First-principles data

r2SCAN meta-GGA run on rhombohedral Co8ZrSc3 in R3m, no. 160, Hf substituting for Sc (Hf(Sc)) (next to 12 Co, 1 Sc and 3 Zr), 1 of 9 replaced (remark: doubtful: the cells may be in different spin or electronic states, so their differences needn't come from the stated change) finished: mean distance from the doped site to its 16 nearest neighbours = 2.845 Å
r2SCAN meta-GGA run on monoclinic SnGe3C4 in Cm, no. 8 finished: formation energy = 0.6 eV/atom
MACE-MPA-0+D3(BJ) (machine-learned potential) run on orthorhombic InAl11P2Sb10 in Amm2, no. 38 finished: formation energy = -0.1 eV/atom
HSE06 hybrid DFT run on tetragonal MoW2Ta in P4mm, no. 99, neutral Mo vacancy (V(Mo)), 32 atoms per supercell finished: density of states within about 0.4 eV of the Fermi level = 0.455 states/eV per atom
r2SCAN+D4 run on Bi2Sb2S3 in R-3m, neutral S-on-Sb antisite, 28-atom cell, from the pure elements finished: formation energy = 0.1 eV
SevenNet-0 (machine-learned potential) run on rhombohedral VMgN2 in R-3m, no. 166, (10-10) surface plane, slab thickness = 5.8 Å finished: surface energy = 1.7 J/m2
SCAN+rVV10 run on In2Ga4As3Sb3 in P31m, Si substituting for As, 1 in 9 finished: computed gap between filled and empty levels = 0.000 eV
rVV10 run on orthorhombic WSeTe in Pmmn, no. 59, 2D slab, 2 monolayers finished: electron affinity = 3.9 eV
DFT (PBEsol) run on trigonal U2N2Te in P-3m1, no. 164, neutral N vacancy (V(N)), 30 atoms per supercell finished: mean outward shift of the defect site's first shell of neighbours = 0.072 Å, largest shift of a host atom = 0.081 Å
DFT (PBEsol) run on cubic Ti4As3 in I-43d, no. 220, neutral As interstitial (As(i)), 28-atom cell, As-rich growth conditions finished: formation energy = 4.7 eV
DD-RSH-CAM run on monoclinic Zn3Cd2MgO6 in Pm, no. 6 finished: computed widest gap near the Fermi level = 2.826 eV, computed gap between filled and empty levels = 2.826 eV
rSCAN run on hexagonal lanthanum sesquioxide in P-3m1, no. 164, (10-11) surface plane, slab thickness = 11.8 Å finished: ionization energy = 2.4 eV
DFT (PBEsol) run on MgLa2Al in P4/mmm, (110) surface, 8.0 Å film (remark: doubtful: the cells may differ in a second way, such as a distortion that only some of them made, so their differences needn't come from the stated change) finished: work function = 3.3 eV
HISS run on Ca4AuAgN2 in Amm2, (010) surface, 7.0 Å film (remark: doubtful: it includes the strain energy of another functional's geometry) finished: surface energy = 1.2 J/m2
HSE06+D3(BJ) run on monoclinic NbZr2Te6 in C2/m, no. 12, 2D slab, 1 layer thick finished: work function = 4.8 eV
r2SCAN meta-GGA run on tetragonal ScY2Mg in P4/mmm, no. 123, (110) surface plane, slab thickness = 9.9 Å finished: computed band gap = 0.0 eV
DFT (PBEsol) run on cubic PdMoTi2 in Fm-3m, no. 225 finished: volume = 15 Å³/atom
LC-ωPBE run on wolframite-type ScNbO4 in P2/c, Bi substituting for Nb, 1 in 4 finished: computed widest gap near the Fermi level = 9.479 eV, computed gap between filled and empty levels = 9.479 eV; vs lab value: ScNbO4 (P2/c): optical gap 4.8 eV (from a fit with excitons, not a Tauc plot, at room temperature, by diffuse reflectance, on a powder)
DFT (PBEsol) run on BiNbO4 in P-1, Hf substituting for Nb (site 2 of 2), 1 in 4 (remark: doubtful: the moment doesn't fit the electron count, so bands are partly filled on this k-mesh) finished: net spin moment of the cell = 0.833 μB, largest spin moment on one atom = 0.129 μB
DFT (PBEsol) run on CaNbRh2 in P4/mmm, (110) surface, 8.9 Å film finished: density of states within about 0.2 eV of the Fermi level = 0.824 states/eV per atom
SevenNet-0 (machine-learned potential) run on trigonal Pb6AgZnLa10 in P-31m, no. 162 finished: volume = 33 Å³/atom
EAM (force field) run on cubic AlCuPtTi in F-43m, no. 216, (110) surface plane, slab thickness = 4.3 Å finished: surface energy = 1.5 J/m2
rev-vdW-DF2 run on monoclinic Sn4Ge4Se5Te3 in Pm, no. 6, 2D slab, 2 monolayers (remark: doubtful: the cells may differ in a second way, such as a distortion that only some of them made, so their differences needn't come from the stated change) finished: mean electron effective mass = 0.21 m_e
DFT (PBEsol) run on Zr4GeC2As, slab cut parallel to the (11-20) plane, ca. 8 Å thick, outermost zirconium exchanged for hafnium finished: mean distance to the nearest neighbour = 2.327 Å, height between the outermost atoms = 7.353 Å, distance from a replaced site to the nearest atom of the rest of the film = 2.165 Å
AM05 run on orthorhombic PdGeS in Pca2_1, no. 29 (remark: doubtful: the gap is so narrow that the bands may be crossed or inverted) finished: computed band gap = 0.1 eV
rVV10 run on monoclinic V2MgCl6 in C2/m, no. 12 (remark: not the ground state) finished: net magnetic moment = 0.7 μB/atom
PET-OMat-S+D3(BJ) (machine-learned potential) run on MgHN in Ama2, (110) surface, 8.8 Å film finished: surface energy = 1.3 J/m2
SG4 run on Ta in Pm-3n finished: density of states within about 0.4 eV of the Fermi level = 1.053 states/eV per atom
sX-LDA run on monoclinic AlGa3BAs5 in Cm, no. 8, (010) surface plane, slab thickness = 3.9 Å finished: ionization energy = 5.9 eV
r2SCAN meta-GGA run on tetragonal PdCoP in P4/nmm, no. 129, Ni substituting for Co (Ni(Co)), 1 of 8 replaced finished: lattice constant a = 3.592 Å, lattice constant c = 5.795 Å, mean distance from the doped site to its 4 nearest neighbours = 2.240 Å, change in volume per atom = 0.346 %
MVS run on orthorhombic PtGeS in Pca2_1, no. 29, (100) surface plane, slab thickness = 8.8 Å finished: computed smallest direct gap = 0.431 eV
r2SCAN meta-GGA run on trigonal Al2Au3NiZr2 in P3m1, no. 156, neutral Zr vacancy (V(Zr)) (next to 6 Al, 7 Au and 1 Ni), 32-site supercell, all Δμ = 0 relative to the elemental phases finished: formation energy = 2.8 eV